cubic ordered ZnTe0.875S0.125 (F-43m, no. 216) | r2SCAN+rVV10 | energy of formation: -0.56 eV/atom
Ag2CdSiS4 (Pmn21) | DFT-r2SCAN | energy of formation: -0.58 eV/atom
rock-salt SrS (Fm-3m) | r2SCAN+rVV10 | energy of formation: -2.49 eV/atom; vs measured: formation enthalpy = -113.1 kcal/mol, or -2.452 eV/atom (298 K)
hexagonal ErMgAg intermetallic (P-62m, no. 189) | DFT-r2SCAN | energy of formation: -0.28 eV/atom
CdAsP (Pna21) | r2SCAN+rVV10 | energy of formation: -0.12 eV/atom
monoclinic AgBi2Se3Cl (P2_1/m, no. 11) | r2SCAN+rVV10 | energy of formation: -0.54 eV/atom
monoclinic barium silver thorium selenide Ba2Ag2ThSe5 (C2/m, no. 12) | r2SCAN+rVV10 | energy of formation: -1.65 eV/atom
AcIn5 (P6/mmm) | DFT-r2SCAN | energy of formation: -0.37 eV/atom
orthorhombic Ag3AsSe4 (Pmn2_1, no. 31) | r2SCAN+rVV10 | energy of formation: -0.08 eV/atom
tetragonal yttrium bismuth telluride Y3Bi2Te (I4/mmm, no. 139) | DFT-r2SCAN | energy of formation: -1.28 eV/atom
Sc4AsTe3 (Cmmm) | DFT-r2SCAN | energy of formation: -1.40 eV/atom
CuAu-ordered Ga0.5Al0.5As | r2SCANh | energy of formation: -0.56 eV/atom
TiVSnC (P63mc) | DFT-r2SCAN | energy of formation: -0.58 eV/atom
cubic neptunium carbide Np2C3 (I-43d, no. 220) | DFT-r2SCAN | energy of formation: -0.30 eV/atom
Ti3GaN (Cmcm) | DFT-r2SCAN | energy of formation: -1.18 eV/atom
orthorhombic lead zirconium titanium oxide Pb3ZrTi2O9 (Pmm2, no. 25) | DFT-r2SCAN | energy of formation: -2.59 eV/atom
tetragonal lanthanum scandium oxide La2Sc2O (P4/mmm, no. 123) | DFT-r2SCAN | energy of formation: -1.27 eV/atom
Nb7Mo5 (Cmmm) | DFT-r2SCAN | energy of formation: -0.08 eV/atom
cubic Sr11In3Ga4 intermetallic (Fm-3m, no. 225) | DFT-PBEsol | energy of formation: -0.37 eV/atom
Cd3Ta6O11 (P-3m1) | r2SCAN+rVV10 | energy of formation: -2.20 eV/atom
Bi3SiS6 (Cmc21) | r2SCAN+rVV10 | energy of formation: -0.43 eV/atom
tetragonal ordered Ba0.5Sr0.5Cu2V2O8 (I-42d, no. 122) | r2SCAN+U | energy of formation: -2.13 eV/atom
tetragonal scandium copper silicide ScCu2Si2 (I4/mmm, no. 139) | DFT-r2SCAN | energy of formation: -0.53 eV/atom
tetragonal NaMgBi2 intermetallic (I4/mmm, no. 139) | r2SCAN+rVV10 | energy of formation: -0.27 eV/atom
orthorhombic lanthanum nickel hydride LaNi5H7 (Cmc2_1, no. 36) | DFT-r2SCAN | energy of formation: -0.25 eV/atom
zinc-blende GaN | r2SCAN+rVV10 | energy of formation: -0.71 eV/atom; vs measured: GaN (P63mc): formation enthalpy = -100 kJ/mol, or -0.54 eV/atom
monoclinic Tb5GeTe4 (C2/m, no. 12) | r2SCAN+rVV10 | energy of formation: -1.56 eV/atom
tetragonal neodymium bismuth telluride Nd5Bi4Te (I4/m, no. 87) | r2SCAN+rVV10 | energy of formation: -1.34 eV/atom
hexagonal barium gallium oxide BaGa12O19 (P6_3mc, no. 186) | DFT-HSE06 | energy of formation: -2.03 eV/atom
rhombohedral rubidium lanthanum sulfide RbLaS2 (R-3m, no. 166) | DFT-r2SCAN | energy of formation: -2.18 eV/atom
orthorhombic ZnInAsSe (Pmn2_1, no. 31) | DFT-HSE06 | energy of formation: -0.58 eV/atom
Sn2SeS (Pmn21) | r2SCAN+rVV10 | energy of formation: -0.49 eV/atom